At the HSE level, BaSrPBr (R3m) shows a ΔHf of -1.75 eV per atom.
Experiment gives Cd0.5Zn0.5S0.5Se0.5 (wurtzite, P63mc) a band gap of 2.45 eV (film, 300 K, optical transmission). According to HISS, the CdZnSSe (100) surface (Pmn21, orthorhombic) (8.1 Å film) has a calculated direct band gap of 3.333 eV.
According to vdW-DF-C09, the W4Mo5 (110) surface (I4/mmm, tetragonal) (6.7 Å film) (remark: doubtful: it includes the strain energy of another functional's geometry) has a surface energy of 3.68 J m-2.
At the MACE-MPA-0 (machine-learned potential) level, MnAg3Se4 (I-42m, tetragonal) shows a ΔHf of -0.17 eV per atom.
At the r²SCAN level, InAl3P3As (P1) shows a calculated widest band gap in the vicinity of the Fermi level of 1.828 eV and a calculated highest occupied to lowest unoccupied eigenvalue gap of 1.828 eV.
According to GGA-PBEsol, the (10-10) surface of LaCoZn (P-62m) (18.2 Å film) has a surface energy of 1.22 J m-2.
According to r²SCAN, MnFe5GeGa (Amm2, orthorhombic) (remark: doubtful: it includes the strain energy of another functional's geometry) has a ΔHf of -0.03 eV per atom.
According to HSE, the HgIn2PbCl4 (010) surface (C2/m, monoclinic) (8.7 Å film) has a calculated electronic band gap of 2.89 eV.